Ba2MgSeO6 [Fm-3m] by LDA → formation energy from the elements -2.43 eV per atom
Ir2Pd2CoNi3Si4 [Pmm2] by SevenNet-0 (machine-learned potential) → formation energy from the elements -0.62 eV per atom
ZnCdTaN3 [Cm] by rev-vdW-DF2 (remark: doubtful: it includes the strain energy of another functional's geometry) → formation energy from the elements -0.45 eV per atom
IrSnTe [P21/c] by r2SCAN → formation energy from the elements -0.41 eV per atom
Tl2TaCl2Br4 [C2/m] by r2SCAN → formation energy from the elements -1.22 eV per atom
CuGa2SbSe2 [I-4m2] by PBEsol → formation energy from the elements -0.29 eV per atom
Ti2TaMo5 [P42/mmc] by r2SCAN → formation energy from the elements -0.10 eV per atom
Mg2Cd3SeTe4 [Cm] by r2SCAN → formation energy from the elements -0.80 eV per atom
Mg2Al2MnS6 [C2/m] by r2SCAN → formation energy from the elements -1.34 eV per atom
germanium disulfide (GeS2) [Pa-3] by PET-OMat-S (machine-learned potential) (remark: doubtful: it includes the strain energy of another functional's geometry) → formation energy from the elements 0.10 eV per atom; vs lab value: GeS2 (P21/c): formation enthalpy = -125 kJ/mol, or -0.431 eV per atom (at 298 K, by fluorine bomb calorimetry)
HfSe2 [R-3m] by rev-vdW-DF2 → formation energy from the elements -1.34 eV per atom
MgLi5 [P-62m] by r2SCAN → formation energy from the elements -0.02 eV per atom
La2FeIr4Si3 [P-4m2] by PBEsol (remark: not the ground state) → formation energy from the elements -0.88 eV per atom
CaTiH6 [R-3m] by r²SCAN+D3(BJ) → formation energy from the elements -0.11 eV per atom
Ge3Si4C3 [R3m] by BLYP (remark: doubtful: it includes the strain energy of another functional's geometry) → formation energy from the elements 0.52 eV per atom
Mo2CdC [R3m] by r2SCAN → formation energy from the elements 0.02 eV per atom